Computed values

CsIF6 (R-3), O substituting for F, 1 in 18 by LDA => net spin moment of the cell 1 μB, largest spin moment on one atom 0.244 μB
La2MnNiO6 (P21/c), neutral O interstitial, 40-atom cell by PBEsol => net spin moment of the cell 20 μB, largest spin moment on one atom 2.646 μB
C40 WSi$_2$ by HSE06 => calculated widest gap near the Fermi level 0.439 eV, calculated gap between filled and empty levels 0.439 eV [experiment: WSi2 (hexagonal, P6222): band gap = 0.4 eV (film, thermal gap from intrinsic region above 800 K, metastable phase, sheet resistivity vs temperature)]
Ru2Rh3CoAl6 (Fmmm), Ga substituting for Al (next to 4 Rh and 4 Ru), 1 in 12 by r2SCAN => lattice constant a 5.921 Å, lattice constant b 5.922 Å, lattice constant c 17.70 Å, mean distance from the doped site to its 8 nearest neighbours 2.576 Å, change in volume per atom 0.160 %
monoclinic Sn$_2$Pb$_2$SeTe$_3$ (C2/m, monoclinic), (100) facet, 7.3 Å thin film by LDA => calculated band gap 0.00 eV
monoclinic Pb$_6$S$_2$TeSe$_3$ (C2, monoclinic) by PBEsol => volume 28.2 Å³/atom
LT-PtTiGe by HSE06 => calculated widest gap near the Fermi level 1.639 eV, calculated gap between filled and empty levels 1.639 eV
monoclinic Y$_2$MgTe$_4$ (C2/m, monoclinic), (010) facet, 10.6 Å thin film by PBEsol => surface energy 0.57 J/m2
rutile HfO$_2$ by LDA (remark: doubtful: it includes the strain energy of another functional's geometry) => formation energy -3.82 eV/atom [experiment: HfO2 (P21/c): formation enthalpy = -1145 kJ/mol (298 K, Barin thermochemical tables)]
orthorhombic Ti$_2$ZrSc$_6$Mg$_6$ (Fmmm, orthorhombic) by r2SCAN => density of states within about 0.4 eV of the Fermi level 0.833 states/eV per atom, energy of mixing from Mg2Sc2Zr and Mg2Sc2Ti in the I4/mmm structure 4.020 meV/atom
trigonal AlGa$_5$As$_6$ (P31m, trigonal), neutral gallium-site vacancy (V$_{\mathrm{Ga}}$) (site 1 of 2), 36-atom supercell by r2SCAN => mean outward shift of the defect site's first shell of neighbours -0.152 Å, largest shift of a host atom 0.242 Å
orthorhombic Ga$_4$AgBa$_2$Ge$_3$ (C222, orthorhombic), thallium-for-gallium substitution (Tl$_{\mathrm{Ga}}$) (site 1 of 3), 1 in every 12 substituted by HSE06 => density of states within about 0.4 eV of the Fermi level 0.290 states/eV per atom
orthorhombic NiPtAg$_3$Fe$_5$ (Pmm2, orthorhombic) by PBEsol (remark: doubtful: the cell and its end members may not have kept one structure) => energy of mixing from Fe5Pt4Ni and Fe5Ag4Ni in the Pmmm structure -4.339 meV/atom
tetragonal Zr$_4$Mg$_5$ (I4/mmm, tetragonal), (110) facet, 13.9 Å thin film by r²SCAN+SOC => work function 3.74 eV
tetragonal TaZrSi (P4/nmm, tetragonal), (100) facet, 7.6 Å thin film by PBEsol => density of states within about 0.2 eV of the Fermi level 1.001 states/eV per atom
Nb4Rh4As3P (Pm) by optB86b-vdW (remark: doubtful: it includes the strain energy of another functional's geometry) => energy of mixing from NbRhP and NbRhAs in the Pnma structure 1.151 meV/atom